| crystal | space group | system | functional | remark | result | experiment |
|---|---|---|---|---|---|---|
| Ga4AlBN6 | R3 | - | r2SCAN+rVV10 | - | theoretical energy gap 3.16 eV | - |
| NiSn4 | P3_121 | - | PET-OMat-S (machine-learned potential) | - | enthalpy of formation -0.08 eV/atom | - |
| Ti2Ta5 | R-3m | +2% uniaxial strain along [11-20] | DFT (r2SCAN) | - | c-axis length 19.86 Å; ρ 13.27 g/cm³; mean distance to the closest neighbouring atom 2.807 Å; distance from titanium to the closest atom in its first coordination shell 2.785 Å; largest Ti–ligand distance in the first coordination shell 2.902 Å; avg. transverse strain εT -0.744 % | - |
| Y3CoTe | P2_1/m | - | HSE12s | - | theoretical energy gap 0.00 eV | - |
| Pb2LaBiO6 | C2/m | - | DFT-PBEsol | - | conduction-band effective mass 0.48 m₀ | - |
| C6H10O6 | C2 | at 6 GPa | ωB97X | - | theoretical energy gap 11.21 eV | - |
| ScIr2In | Fm-3m | - | hybrid DFT (HSE06) | - | density of states within about 0.2 eV of the Fermi energy 0.085 states/eV per atom | - |
| PbGe14Si | P3m1 | at 2 GPa | r2SCAN+rVV10 | - | density of states within about 0.4 eV of the Fermi energy 0.103 states/eV per atom | - |
| Ti2Pt2SiGe | P2_1/m | at 8 GPa | hybrid DFT (HSE06) | doubtful: the average over energy may be far from the value at the Fermi level itself, and can even change the other way | density of states within about 0.4 eV of the Fermi energy 0.199 states/eV per atom | - |
| Ta5W4Ni | P4/mmm | - | DFT-PBEsol | - | elastic constant C33 378.1 GPa; elastic constant C44 65.27 GPa; ν (Hill average) 0.363; polycrystalline longitudinal sound velocity 4.489 km s⁻¹; transverse sound velocity vt of the polycrystalline aggregate 2.084 km s⁻¹; θD from elastic constants 276.9 K | - |
| Na3AuTe2 | I4_132 | +3.6% uniaxial strain along [111] | DFT-PBEsol | - | strain energy 2.294 meV/atom; σ (uniaxial, tension positive) 0.749 GPa | - |
| Cd2SnSiAs4 | I-42m | - | PET-MAD-S 1.6 (machine-learned potential) | - | bulk modulus B 58 GPa | - |
| Ru2MoAl7Co | Cm | - | PBEsol+SOC | - | density of states within about 0.4 eV of the Fermi energy 0.527 states/eV per atom; max. atomic spin moment ms 1.145 μ_B; maximum on-site orbital magnetic moment (absolute value) 0.090 μ_B | - |
| Cd2SSe | P3m1 | - | DFT (LDA) | doubtful: it includes the strain energy of another functional's geometry | enthalpy of formation -0.58 eV/atom | - |
| Cd3SnS2Se2 | Pmm2 | - | DFT-PBEsol | - | V/N 21.8 Å3/atom | - |
| molybdenum diselenide (MoSe2) | P2_1/m | - | OFR2 | - | theoretical energy gap 0.00 eV | MoSe2 (P63/mmc): band gap = 1.1 eV (indirect) |
| Sc3Hf2TaIr6 | Cmmm | - | DFT (r2SCAN) | - | bulk modulus B 184 GPa | - |
| C17H22O5S | P1 | at 1.5 GPa | rVV10 | - | V/N 8.2 Å3/atom | C17H22O5S (P1) at ambient pressure: volume = 9.11 Å³/atom (100 K, diffraction) |
| Pb3ZrSn2O9 | Cm | - | DFT (r2SCAN) | - | V/N 14.1 Å3/atom | - |
| FePt3Ni3 | R3m | - | EAM (force field) | without LO-TO splitting | maximum zone-center phonon frequency (no LO-TO splitting) 286 cm⁻¹ | - |
| HgSb2SeSCl2 | Cm | -1% biaxial strain in the (100) plane | evGW0@r2SCAN | - | theoretical energy gap 2.18 eV | - |
| Ru3GaC | Pm-3m | - | DFT (r2SCAN) | - | bulk modulus B 269 GPa | - |
| indium monosulfide (InS) | Pnnm | +1.5% uniaxial strain along [001] | GLLB-SC | - | orientationally averaged effective hole mass (harmonic average) 0.824 m₀ | - |
| WSn3S2Se6 | P3m1 | - | hybrid DFT (HSE06) | doubtful: it includes the strain energy of another functional's geometry | enthalpy of formation -0.29 eV/atom | - |